Calculated properties

PbTiO3 (R-3c) | SevenNet-l3i5 (machine-learned potential) | mean atomic volume: 13 Å3/atom; vs experiment: PbTiO3 (P4mm): volume 12.66 Å³/atom (90 K, diffraction)
InGa4P2As3 (Imm2) | PBEsol | mean atomic volume: 23 Å3/atom
InPb2 (I4/mmm) | MACE-MPA-0 (machine-learned potential) | mean atomic volume: 30 Å3/atom
ZnHg4S5 (P3m1) | r²SCAN | mean atomic volume: 25 Å3/atom
Mn2Cl2BrI (Cm), spins parallel | optB86b-vdW+U | mean atomic volume: 27 Å3/atom
SrLiAs (P63/mmc) | MACE-MPA-0 (machine-learned potential) | mean atomic volume: 24 Å3/atom; vs experiment: SrLiAs (Pnma): volume 23.13 Å³/atom (295 K, diffraction)
LiSr2RuO6 (I4/m) | N12 | mean atomic volume: 12 Å3/atom
Zr2B3 (Cmcm), uniaxial strain ε = +2% along [001] | r²SCAN | mean atomic volume: 12 Å3/atom
CrNiF6 (R-3), -3% biaxial strain in the (0001) plane | r²SCAN+rVV10 | mean atomic volume: 11 Å3/atom
Cr4NiGaC2 (P-6m2) | r²SCAN | mean atomic volume: 11 Å3/atom
TiNb2 (Cmcm), ε_biax = -1% in the (100) plane | r²SCAN | mean atomic volume: 18 Å3/atom
Zn4O3Te (I-42m) | PBEsol | mean atomic volume: 15 Å3/atom
Sc6S2OSe6 (Imm2), ε_biax = -2.4% in the (001) plane | PET-MAD-S 1.6 (machine-learned potential) | mean atomic volume: 31 Å3/atom
SrGaAlSe4 (P4/nbm) | HSE06 | mean atomic volume: 27 Å3/atom
Ti3Re8Al (P3m1), +3% biaxial strain in the (0001) plane | PBEsol | mean atomic volume: 16 Å3/atom
Xe (Fmmm) | r²SCAN+D4+SOC | mean atomic volume: 69 Å3/atom